First-principles data

wurtzite AlP (P63mc)
functional: PBE
lattice parameter along the a axis: 3.886 Å
c lattice constant: 6.379 Å
density ρ: 2.307 g cm⁻³
⟨d_NN⟩: 2.381 Å
average distance from Al to its 4 nearest neighbors: 2.384 Å
experiment: AlP (cubic, F-43m): density 2.4 g/cm³ (300 K)

Bi2O2Se (No. 139)
functional: r2SCAN
lattice parameter along the a axis: 3.897 Å
c lattice constant: 12.29 Å
density ρ: 9.416 g cm⁻³
⟨d_NN⟩: 2.516 Å
minimum atomic pair distance r_min: 2.321 Å
experiment: a = 3.886, c = 12.207 Å (high-resolution X-ray diffraction)

TaNbN2 (P-3m1)
functional: PBEsol
lattice parameter along the a axis: 2.951 Å
c lattice constant: 11.08 Å

Ga2InAsSb2 (No. 156), Sn substitutional on Sb (next to 1 Ga and 3 In), substitution level 1/8
functional: PBEsol
lattice parameter along the a axis: 4.282 Å
c lattice constant: 10.74 Å
average distance from the dopant site to its 4 nearest neighbors: 2.705 Å
relative variation of the volume per atom: -0.449 %